## Mg2Hg6SeSTe6 (Pm)
PBEsol+D3 results
remark: doubtful: it includes the strain energy of another functional's geometry
formation energy referenced to the R3m phases of MgHg<sub>3</sub>SeTe<sub>3</sub> and MgHg<sub>3</sub>STe<sub>3</sub>: -1.162 meV/atom

## rhombohedral Sn<sub>3</sub>Ge<sub>4</sub>SeTe<sub>6</sub> (R3m), P-for-Se substitution, 1 in 4
r²SCAN results
energy of substitution: 1.09 eV

## B1 calcia, Sc-for-Ca substitution, 12.5% Sc
mBJ results
remark: doubtful: the moment doesn't fit the electron count, so bands are partly filled on this k-mesh
theoretical largest energy gap near the Fermi level: 4.636 eV
theoretical energy gap between occupied and unoccupied states: 0.000 eV
expt.: undoped CaO (Fm-3m): optical gap = 6.9 eV (at an unstated temperature)

## γ-copper(II) molybdate (P-1)
PBEsol results
theoretical energy gap between occupied and unoccupied states: 0.301 eV

## hexagonal Ta<sub>4</sub>SrO<sub>11</sub> (P6<sub>3</sub>22), Pb-for-Ta substitution (site 2 of 2), 1 in 8
r²SCAN results
a: 6.348 Å
c lattice constant: 12.40 Å
avg. dopant–NN distance (6 neighbors): 2.131 Å
atomic volume change ΔΩ/Ω<sub>0</sub>: 2.345 %

## orthorhombic Pd<sub>4</sub>Ge (Cmmm), (100) face, 6.0 Å film
HSE06 results
remark: doubtful: it includes the strain energy of another functional's geometry
surface formation energy: 1.28 J m⁻²

## hexagonal PtAs (P6<sub>3</sub>/mmc), (10-10) face, 10.1 Å film
PBEsol results
surface formation energy: 0.73 J m⁻²

## monoclinic AgPt<sub>2</sub>Mn (P2/m), Au-for-Pt substitution, 1 in 16
r²SCAN results
a: 2.826 Å
b lattice parameter: 2.826 Å
c lattice constant: 7.786 Å
avg. dopant–NN distance (12 neighbors): 2.824 Å
atomic volume change ΔΩ/Ω<sub>0</sub>: 0.606 %